Calculated properties

MnZnGa (P4/nmm) by r2SCAN meta-GGA => magnetic moment 1.01 μ_B/atom
CuPtF6 (R-3) by r2SCAN+SOC => magnetic moment 0.12 μ_B/atom
TaNi2 (P6/mmm), fixed MoNi2 cell by HISS => magnetic moment 0.16 μ_B/atom
GdYIr3Ga (R3m), at a pressure of 8 GPa by HSE06 hybrid DFT => magnetic moment 1.18 μ_B/atom
SnGeMnTe4 (Cm) by GGA-PBEsol => magnetic moment 0.50 μ_B/atom
Heusler FeCo2Ge (Fm-3m) by PBEsol+SOC => magnetic moment 1.38 μ_B/atom; vs experiment: net moment 1.44 μB/atom
hexagonal Ni3In, -2.4% strain along the [1-100] axis, no transverse cell relaxation by WC => magnetic moment 0.12 μ_B/atom
CaMnCr4Se8 (F-43m), +1% uniaxial strain along [111] by WC => magnetic moment 1.21 μ_B/atom
MnPtH6 (R-3) by r2SCAN meta-GGA => magnetic moment 0.00 μ_B/atom
GeRu2O6 (P-31m) by SCAN (remark: doubtful: the run may have ended in a false, metastable or unconverged electronic or spin state) => magnetic moment 0.00 μ_B/atom
SrVF6 (R-3m) by PBEsol+U => magnetic moment 0.12 μ_B/atom
Ba2OsBiO6 (R-3), at a pressure of 3 GPa by r2SCAN+SOC (remark: not the ground state) => magnetic moment 0.29 μ_B/atom
GdHBr2 (P63/mmc) by HSE06+D3(BJ) => magnetic moment 1.75 μ_B/atom
Y2Mn4SnSi3 (Amm2) by optB88-vdW => magnetic moment 0.72 μ_B/atom
Ti3Zn2Cd (Cmmm), fixed Ti3Zn2Ga cell by r2SCAN+D3(BJ) => magnetic moment 0.43 μ_B/atom
SrCuO6I (P312), +1.5% uniaxial strain along [1-100] by AM05 => magnetic moment 0.00 μ_B/atom
MgMn2O3 (Immm) by PBEsol+SOC (remark: not the ground state) => magnetic moment 1.62 μ_B/atom
NiO2F2 (P-1), on the lattice of PdO2F2 by DD-r2SCANH => magnetic moment 0.00 μ_B/atom
MnPt5Fe2 (I4/mmm) by BEEF-vdW (remark: not the ground state) => magnetic moment 1.51 μ_B/atom
ZrVS4 (P2/m) by r2SCAN+D3(BJ) => magnetic moment 0.17 μ_B/atom
TaRu2Cu (I-4m2), on the lattice of TaRu2Pt by HSE06 hybrid DFT => magnetic moment 0.51 μ_B/atom
InGaAlVAs4 (Pm) by HSE06 hybrid DFT => magnetic moment 0.25 μ_B/atom
EuAg2GaGe (I4mm) by r2SCAN+SOC => magnetic moment 1.36 μ_B/atom
ZrV2TaN4 (P2/m) by r2SCAN meta-GGA => magnetic moment 0.46 μ_B/atom